DFT results

DFT-PBEsol predicts that MgCd2ZnO4 in P1 (remark: doubtful: it relaxed to a cell whose proportions differ from the given one's by over 8%) has a computed largest gap near EF of 0.374 eV and a computed electronic gap between occupied and empty levels of 0.374 eV. DFT-r2SCAN predicts that a Hf-for-Ta substitution (Hf_{Ta}) in Au5Ta in Amm2 (site fraction 1/6) has an a-axis length of 4.828 Å, a b-axis lattice constant of 2.870 Å, a unit-cell parameter c of 15.21 Å, a ⟨dNN⟩ (dopant site, 12-fold coordination) of 2.923 Å and a volume change per atom of 0.588 %. DFT-HSE06 predicts that Bi4PtNiRu2Ti4 in I-4 has a mass density of 10.44 g/cm³, an avg. NN distance rNN of 2.609 Å, an a-axis length of 6.182 Å, a unit-cell parameter c of 12.35 Å, an average distance between Ni and its 8 nearest neighbours of 2.658 Å and an average distance between Pt and its 8 nearest neighbours of 2.718 Å. mBJ predicts that a Te-for-I substitution (Te_{I}) (6-fold site) in HgAgSI in Pmma (site fraction 1/8) has a computed largest gap near EF of 1.399 eV and a computed electronic gap between occupied and empty levels of 0.286 eV. r²SCAN+SOC gives Mo3GeSi5 in Imm2 an enthalpy of formation of -0.4 eV per atom. optB86b-vdW gives CdLiAgSiSe4 in I-4 a mean atomic volume of 25 Å³ per atom. DFT-r2SCAN predicts that an Au-for-Bi substitution (Au_{Bi}) (site 2 of 2) in rhombohedral barium bismuth oxide in R-3 (site fraction 1/6) has an a-axis length of 6.130 Å, a unit-cell parameter c of 14.89 Å, a ⟨dNN⟩ (dopant site, 6-fold coordination) of 2.061 Å and a volume change per atom of -2.578 %. DFT-HSE06 gives the (110) surface of Zr3CAs in Cmcm (13.3 Å film) (remark: doubtful: it includes the strain energy of another functional's geometry) a surface energy σ of 2.4 J/m^2. HISS gives AgIrLa2(11-20) in R-3m (4.2 Å thick film) a density of states within about 0.2 eV of the Fermi energy of 0.504 states/eV per atom. PET-OMat-S (machine-learned potential) gives a neutral Ba-site vacancy (V_{Ba}) in Sn2Mn2Ba in I4/mmm (25-atom cell, μi = μi(pure element)) a formation enthalpy of 3.1 eV. DFT (LDA) predicts that a Se-for-P substitution (Se_{P}) (next to 1 Al and 3 Ga) in AlGa6P2As5 in Cm (site fraction 1/6) has a computed largest gap near EF of 0.763 eV and a computed electronic gap between occupied and empty levels of 0.000 eV. PET-OMat-S (machine-learned potential) predicts that Au12Ge(001) in Im-3 (11.5 Å thick film) has a surface energy σ of 0.7 J/m^2. PET-OMAD-S (machine-learned potential) gives Pt3YP(100) in I4mm (5.9 Å thick film) a surface energy σ of 1.6 J/m^2. DFT-r2SCAN gives a vanadium-for-Mo substitution in MoNb3 in Fm-3m (site fraction 1/8) a density of states within about 0.4 eV of the Fermi energy of 1.115 states/eV per atom. sX-LDA predicts that Hf2SiGe in P4/mmm has a density of states within about 0.4 eV of the Fermi energy of 0.224 states/eV per atom. HSE12s gives AlCoTi(001) in Cmcm (6.0 Å thick film) (remark: doubtful: it includes the strain energy of another functional's geometry) a surface energy σ of 2.4 J/m^2. DFT (LDA) predicts that GaZnTiZr(100) in I-4m2 (8.3 Å thick film) (remark: doubtful: it includes the strain energy of another functional's geometry) has a surface energy σ of 2.1 J/m^2. DFT (LDA) gives disodium acetylide(010) in Immm (16.2 Å thick film) a computed minimum direct energy gap of 3.239 eV. As measured, InP (P63mc) has a band gap of 1.42 eV (nanostructure, 300 K, photoluminescence). evGW0@r²SCAN predicts that a Te-for-In substitution (Te_{In}) in WZ indium monophosphide (site fraction 1/24) has a computed largest gap near EF of 0.732 eV and a computed electronic gap between occupied and empty levels of 0.732 eV. DFT-HSE06 gives neutral Os on the Ge site (Os_{Ge}) (next to 6 Os and 3 Sc) in OsScGe in P-62m (27-atom cell, μi = μi(pure element)) (remark: doubtful: it includes the strain energy of another functional's geometry) a formation enthalpy of 3.4 eV. AM05 predicts that Al3Pt2 in P-3m1 has a density of states within about 0.4 eV of the Fermi energy of 0.191 states/eV per atom. vdW-DF-C09 gives barium ferroniobate in Fm-3m (remark: not the ground state) a maximum site-projected spin moment of 4.010 μB. DFT-HSE06 gives PtVB(001) in Cmcm (5.8 Å thick film) a density of states within about 0.2 eV of the Fermi energy of 0.423 states/eV per atom. DFT (LDA) gives a (100) thin film of Sc5SbSe5 (with a thickness of about 12 Å, orientation given in the ordered crystal's own axes) a work function Φ of 4.1 eV.